formula, symmetry, case, measured, functional, result
Ti2NbCN2, I4/mmm, -, -, r²SCAN, "elastic modulus C33 649.4 GPa; elastic modulus C44 176.0 GPa; orientationally averaged unscreened plasma frequency 6.472 eV; bare in-plane plasma frequency ωp,ab 7.374 eV; c-axis unscreened plasma energy 4.112 eV; ⟨ρλ⟩ (orientational average) 8.338 10⁻¹⁶ Ω m²"
AlB2N3, I-4m2, -, -, GGA-PBE, elastic modulus C33 585.4 GPa; elastic modulus C44 243.8 GPa; isotropic Poisson ratio (VRH) 0.188; Vickers hardness (empirical model) 33.76 GPa; polycrystalline longitudinal sound velocity 13.10 km/s; polycrystalline transverse sound velocity 8.119 km/s
TiMoN, I-4m2, -, -, GGA-PBEsol, elastic modulus C33 288.4 GPa; elastic modulus C44 105.7 GPa; isotropic Poisson ratio (VRH) 0.283; polycrystalline longitudinal sound velocity 7.308 km/s; polycrystalline transverse sound velocity 4.020 km/s; θD from the mean sound velocity 587.7 K
NiAgCu2, P4/mmm, -, -, GGA-PBEsol, "elastic modulus C33 195.0 GPa; elastic modulus C44 88.82 GPa; orientationally averaged unscreened plasma frequency 5.919 eV; bare in-plane plasma frequency ωp,ab 5.780 eV; c-axis unscreened plasma energy 6.188 eV; ⟨ρλ⟩ (orientational average) 8.982 10⁻¹⁶ Ω m²"
TaWRuC, P-6m2, -, -, GGA-PBEsol, elastic modulus C33 560.3 GPa; elastic modulus C44 102.3 GPa; isotropic Poisson ratio (VRH) 0.307; polycrystalline longitudinal sound velocity 5.655 km/s; polycrystalline transverse sound velocity 2.985 km/s; θD from the mean sound velocity 421.4 K
wurtzite AlN, P63mc, -, "C33 = 389 GPa (wurtzite, 298 K), C44 = 118 GPa, Poisson's ratio = 0.25 (hexagonal, ceramic), Knoop hardness = 11.77 GPa (wurtzite, 300 K), longitudinal speed of sound = 11.354 km/s (wurtzite), transverse speed of sound = 6.333 km/s (wurtzite)", GGA-PBEsol, elastic modulus C33 357.2 GPa; elastic modulus C44 110.8 GPa; isotropic Poisson ratio (VRH) 0.253; Vickers hardness (empirical model) 18.01 GPa; polycrystalline longitudinal sound velocity 10.54 km/s; polycrystalline transverse sound velocity 6.059 km/s
D022 TaAl3, -, -, -, GGA-PBEsol, elastic modulus C33 291.0 GPa; elastic modulus C44 109.8 GPa; maximum zone-centre vibrational frequency of the computational cell 397.7 cm^-1; isotropic Poisson ratio (VRH) 0.188; polycrystalline longitudinal sound velocity 6.399 km/s; polycrystalline transverse sound velocity 3.965 km/s
TiMoN2, P6_3/mmc, -, -, GGA-PBEsol, elastic modulus C33 799.0 GPa; elastic modulus C44 240.0 GPa; isotropic Poisson ratio (VRH) 0.224; polycrystalline longitudinal sound velocity 9.229 km/s; polycrystalline transverse sound velocity 5.503 km/s; θD from the mean sound velocity 852.8 K
TiTaNb2C4, I-4m2, -, -, GGA-PBEsol, elastic modulus C33 717.7 GPa; elastic modulus C44 188.0 GPa; isotropic Poisson ratio (VRH) 0.209; polycrystalline longitudinal sound velocity 8.323 km/s; polycrystalline transverse sound velocity 5.048 km/s; θD from the mean sound velocity 752.8 K
tetragonal TiH2, -, under 9 GPa, -, GGA-PBEsol, elastic modulus C33 208.3 GPa; elastic modulus C44 32.12 GPa; isotropic Poisson ratio (VRH) 0.408; polycrystalline longitudinal sound velocity 7.454 km/s; polycrystalline transverse sound velocity 2.937 km/s; θD from the mean sound velocity 528.5 K
GaAl3N4, P-4m2, +3% [001] uniaxial strain, -, GGA-PBEsol, elastic modulus C33 300.7 GPa; elastic modulus C44 165.6 GPa; ΔE vs. the undeformed cell 5.313 meV per atom; axial stress under uniaxial loading (tensile positive) 5.611 GPa; isotropic Poisson ratio (VRH) 0.251; polycrystalline longitudinal sound velocity 9.282 km/s
Zn2SeTe, P-4m2, "biaxial ε∥ = -1.2%, (001) plane", -, GGA-PBEsol, elastic modulus C33 84.90 GPa; elastic modulus C44 34.33 GPa; ΔE vs. the undeformed cell 2.010 meV per atom; average in-plane stress (tensile positive) -0.862 GPa; isotropic Poisson ratio (VRH) 0.312; polycrystalline longitudinal sound velocity 4.100 km/s
CaAl2Si2-type BaMg2As2, -, -, -, DFT-LDA, elastic modulus C33 97.63 GPa; elastic modulus C44 43.52 GPa; isotropic Poisson ratio (VRH) 0.215; polycrystalline longitudinal sound velocity 4.847 km/s; polycrystalline transverse sound velocity 2.922 km/s; θD from the mean sound velocity 325.9 K
ScInAlN3, P3m1, -, -, GGA-PBEsol, elastic modulus C33 438.9 GPa; elastic modulus C44 111.8 GPa; isotropic Poisson ratio (VRH) 0.251; polycrystalline longitudinal sound velocity 8.032 km/s; polycrystalline transverse sound velocity 4.633 km/s; θD from the mean sound velocity 695.6 K
L10 PdAu, -, -, -, GGA-PBEsol, "elastic modulus C33 226.0 GPa; elastic modulus C44 74.68 GPa; orientationally averaged unscreened plasma frequency 6.578 eV; bare in-plane plasma frequency ωp,ab 6.795 eV; c-axis unscreened plasma energy 6.121 eV; ⟨ρλ⟩ (orientational average) 9.136 10⁻¹⁶ Ω m²"
wulfenite (PbMoO4), -, -, "C33 = 95.2 GPa (single crystal, 293 K), C44 = 26.7 GPa (wulfenite, 298 K), Poisson's ratio = 0.342 (298 K, Hill average from single-crystal elastic constants, ultrasonic pulse), longitudinal speed of sound = 3.75 km/s, transverse speed of sound = 1.899 km/s (298 K, Hill average from single-crystal elastic constants, ultrasonic pulse)", GGA-PBEsol, elastic modulus C33 96.32 GPa; elastic modulus C44 25.97 GPa; maximum zone-centre vibrational frequency of the computational cell 860.3 cm^-1; isotropic Poisson ratio (VRH) 0.341; polycrystalline longitudinal sound velocity 3.994 km/s; polycrystalline transverse sound velocity 1.962 km/s
Mo2TaWN2, P4mm, -, -, GGA-PBEsol, elastic modulus C33 535.0 GPa; elastic modulus C44 142.9 GPa; isotropic Poisson ratio (VRH) 0.287; polycrystalline longitudinal sound velocity 6.433 km/s; polycrystalline transverse sound velocity 3.513 km/s; θD from the mean sound velocity 510.4 K
TiW3Al2C2, P3m1, -, -, r²SCAN, elastic modulus C33 345.1 GPa; elastic modulus C44 153.1 GPa; isotropic Poisson ratio (VRH) 0.253; polycrystalline longitudinal sound velocity 5.812 km/s; polycrystalline transverse sound velocity 3.341 km/s; θD from the mean sound velocity 467.1 K
cristobalite-type BAsO4, -, -, -, GGA-PBEsol, elastic modulus C33 106.2 GPa; elastic modulus C44 49.06 GPa; isotropic Poisson ratio (VRH) 0.188; polycrystalline longitudinal sound velocity 5.468 km/s; polycrystalline transverse sound velocity 3.388 km/s; θD from the mean sound velocity 491.2 K
wurtzite BN, -, under 16 GPa, "BN (cubic, F-43m) at ambient pressure: Poisson's ratio = 0.12 (polycrystal, 298 K); BN (w-BN (wurtzite), P63mc) at ambient pressure: Debye temperature = 1460 K; BN (wurtzite, P63mc) at ambient pressure: longitudinal speed of sound = 16000 m/s, or 16 km/s (orientational average, inelastic X-ray scattering), transverse speed of sound = 11450 m/s (orientational average, inelastic X-ray scattering)", GGA-PBE, elastic modulus C33 1138 GPa; elastic modulus C44 348.8 GPa; isotropic Poisson ratio (VRH) 0.138; polycrystalline longitudinal sound velocity 16.48 km/s; polycrystalline transverse sound velocity 10.68 km/s; θD from the mean sound velocity 1949 K
AlBP2, R3m, -, -, GGA-PBEsol, elastic modulus C33 282.6 GPa; elastic modulus C44 61.07 GPa; isotropic Poisson ratio (VRH) 0.227; Vickers hardness (empirical model) 10.90 GPa; polycrystalline longitudinal sound velocity 8.835 km/s; polycrystalline transverse sound velocity 5.250 km/s
Cd2STe, P-4m2, -, -, GGA-PBEsol, elastic modulus C33 60.34 GPa; elastic modulus C44 19.50 GPa; isotropic Poisson ratio (VRH) 0.364; polycrystalline longitudinal sound velocity 3.579 km/s; polycrystalline transverse sound velocity 1.653 km/s; θD from the mean sound velocity 179.8 K
AlBAs2, P-4m2, -, -, GGA-PBEsol, elastic modulus C33 188.3 GPa; elastic modulus C44 72.61 GPa; isotropic Poisson ratio (VRH) 0.235; Vickers hardness (empirical model) 9.293 GPa; polycrystalline longitudinal sound velocity 6.417 km/s; polycrystalline transverse sound velocity 3.775 km/s
alpha-KHF2, I4/mcm, -, -, GGA-PBEsol, elastic modulus C33 48.63 GPa; elastic modulus C44 11.19 GPa; isotropic Poisson ratio (VRH) 0.280; polycrystalline longitudinal sound velocity 4.487 km/s; polycrystalline transverse sound velocity 2.480 km/s; θD from the mean sound velocity 347.5 K
CdZn2Sb2, P-3m1, -, -, GGA-PBEsol, elastic modulus C33 95.42 GPa; elastic modulus C44 15.34 GPa; isotropic Poisson ratio (VRH) 0.349; polycrystalline longitudinal sound velocity 3.407 km/s; polycrystalline transverse sound velocity 1.643 km/s; θD from the mean sound velocity 192.3 K
Sc2AlN3, I4/mmm, +4.5% [001] uniaxial strain, -, GGA-PBEsol, elastic modulus C33 244.9 GPa; elastic modulus C44 171.2 GPa; ΔE vs. the undeformed cell 18.41 meV per atom; axial stress under uniaxial loading (tensile positive) 11.94 GPa; isotropic Poisson ratio (VRH) 0.177; polycrystalline longitudinal sound velocity 9.765 km/s
matlockite-type PbFI, -, -, -, GGA-PBEsol, elastic modulus C33 13.89 GPa; elastic modulus C44 9.88 GPa; isotropic Poisson ratio (VRH) 0.245; polycrystalline longitudinal sound velocity 2.193 km/s; polycrystalline transverse sound velocity 1.274 km/s; θD from the mean sound velocity 141.7 K
NaYSe2, R-3m, -2.4% biaxial strain in the (0001) plane, -, GGA-PBEsol, elastic modulus C33 66.51 GPa; elastic modulus C44 25.00 GPa; ΔE vs. the undeformed cell 9.495 meV per atom; average in-plane stress (tensile positive) -2.550 GPa; isotropic Poisson ratio (VRH) 0.252; polycrystalline longitudinal sound velocity 4.278 km/s
In2AlAs3, I-4m2, -, -, GGA-PBEsol, elastic modulus C33 85.72 GPa; elastic modulus C44 39.65 GPa; isotropic Poisson ratio (VRH) 0.287; Vickers hardness (empirical model) 4.571 GPa; polycrystalline longitudinal sound velocity 4.472 km/s; polycrystalline transverse sound velocity 2.445 km/s
B2AsSb, P-4m2, "biaxial ε∥ = +2.4%, (001) plane", -, GGA-PBEsol, elastic modulus C33 200.1 GPa; elastic modulus C44 116.4 GPa; ΔE vs. the undeformed cell 13.39 meV per atom; average in-plane stress (tensile positive) 5.513 GPa; isotropic Poisson ratio (VRH) 0.142; polycrystalline longitudinal sound velocity 6.447 km/s
VGeSi, P4/nmm, -, -, r²SCAN, "elastic modulus C33 333.0 GPa; elastic modulus C44 180.3 GPa; orientationally averaged unscreened plasma frequency 4.648 eV; bare in-plane plasma frequency ωp,ab 4.971 eV; c-axis unscreened plasma energy 3.925 eV; ⟨ρλ⟩ (orientational average) 12.49 10⁻¹⁶ Ω m²"
rutile SnO2, P4_2/mnm, -, "C33 = 449 GPa (single crystal, ultrasonic pulse superposition), C44 = 103 GPa (single crystal, ultrasonic pulse superposition), Poisson's ratio = 0.29 (single crystal, Voigt-Reuss-Hill average of ultrasonic elastic constants)", GGA-PBEsol, elastic modulus C33 402.2 GPa; elastic modulus C44 88.25 GPa; isotropic Poisson ratio (VRH) 0.301